[DFT-r2SCAN] Zr3Fe3BeSi2 (P-62m) (remark: the magnetic order is undecided): magnetic moment = 0.7 Bohr magnetons per atom
[DFT-r2SCAN] Co3ZnGa3 (P63/mmc): magnetic moment = 0.5 Bohr magnetons per atom
[DFT-r2SCAN] Li2PtH6 (Fm-3m): magnetic moment = 0.0 Bohr magnetons per atom
[r²SCAN+U] CaMgV₂O₄ (R3̄m): magnetic moment = 0.0 Bohr magnetons per atom
[r²SCAN+rVV10] ScIn₃S₆ (Pm): magnetic moment = 0.0 Bohr magnetons per atom
[r²SCAN+U] Fe₂O(O₂)₂ (I422): magnetic moment = 0.0 Bohr magnetons per atom
[DFT-r2SCAN] Ba₃Zn₂O₅ (C2): magnetic moment = 0.0 Bohr magnetons per atom
[DFT-r2SCAN] Ba2CaSe (P4/nmm): magnetic moment = 0.0 Bohr magnetons per atom
[DFT-r2SCAN] Hf₂SiN₄ (P4̄m2): magnetic moment = 0.0 Bohr magnetons per atom
[DFT-r2SCAN] Ca₂La₇Ni₃N₉ (C2/m): magnetic moment = 0.1 Bohr magnetons per atom
[r²SCAN+rVV10] V₂Bi (I4/mmm) (remark: the magnetic order is undecided): magnetic moment = 0.0 Bohr magnetons per atom
[DFT-r2SCAN] Fe₁₈Al₂₀Ge (P2/m): magnetic moment = 0.0 Bohr magnetons per atom
[r²SCAN+U] Gd₂NiMnO₆ double perovskite (remark: the magnetic order is undecided): magnetic moment = 0.5 Bohr magnetons per atom; vs expt.: saturation moment per atom = 1.89 μB (monoclinic double perovskite P21/n, ceramic, 2 K, SQUID-VSM isothermal magnetisation)
[r²SCAN+rVV10] HfRuTe₄ (P2₁/m): magnetic moment = 0.0 Bohr magnetons per atom
[r²SCAN+rVV10] Fe2AlSb (P3m1) (remark: the magnetic order is undecided): magnetic moment = 0.0 Bohr magnetons per atom
[DFT-r2SCAN] magnesium selenide (P4/nmm): magnetic moment = 0.0 Bohr magnetons per atom
[r²SCAN+rVV10] HgZn₂O₃ (Cc): magnetic moment = 0.0 Bohr magnetons per atom
[r²SCAN+rVV10] Ge3As4 (P-43m): magnetic moment = 0.0 Bohr magnetons per atom
[r²SCAN+rVV10] CuFe₂HfC₂O₄F₁₂ (C2/c) (remark: the magnetic order is undecided): magnetic moment = 0.2 Bohr magnetons per atom
[r²SCAN+rVV10] GaGe3Sb (Imma): magnetic moment = 0.0 Bohr magnetons per atom
[r²SCAN+rVV10] FeCN₃H₆S₂ (P2₁/c): magnetic moment = 0.0 Bohr magnetons per atom
[DFT-r2SCAN] NbF3 (Ibam): magnetic moment = 0.0 Bohr magnetons per atom
[DFT-r2SCAN] Ti₃Mn₄AlH (I4̄m2): magnetic moment = 0.0 Bohr magnetons per atom
[DFT-r2SCAN] LaMgTiN₃ (Imm2): magnetic moment = 0.0 Bohr magnetons per atom